Ca2ScPt7P3 in I-4m2
functional: SevenNet-l3i5 (machine-learned potential)
cell volume per atom: 17.5 Å^3/atom

CsFe2Bi2 in I4/mmm
functional: PET-OMat-S (machine-learned potential)
cell volume per atom: 27.0 Å^3/atom

C5H12N2S in P2_1/c, at p = 2 GPa
functional: HSE06+D3(BJ)
lowest zone-center optical phonon frequency (negative if imaginary): 49.17 cm-1

15R-silicon carbide in R3m, sheared by +1.5% between the [11-20] and [1-100] axes
functional: DFT-HSE06
computed minimum direct band gap: 4.271 eV
experiment: unstrained SiC (cubic, F-43m): smallest direct gap = 6.0 eV (300 K)

Ti5Te4 in I4/m, at p = 1.5 GPa
functional: DFT-PBEsol
near-Fermi-level density of states (DOS, window half-width ≈ 0.2 eV): 0.717 states/eV per atom

AgVF6 in R-3
functional: TM
computed bandgap energy: 0.99 eV

V2AgO6 in P-1, at p = 4 GPa
functional: DFT-HSE06
remark: doubtful: the run may have ended in a false, metastable or unconverged electronic or spin state
largest local magnetic moment (spin contribution): 0.160 μ_B

Cd4ZnO5 in I4
functional: DFT-r2SCAN
computed bandgap energy: 0.15 eV
experiment: Cd0.8Zn0.2O (alloy, Fm-3m): optical gap = 2.52 eV (film, Optical gap)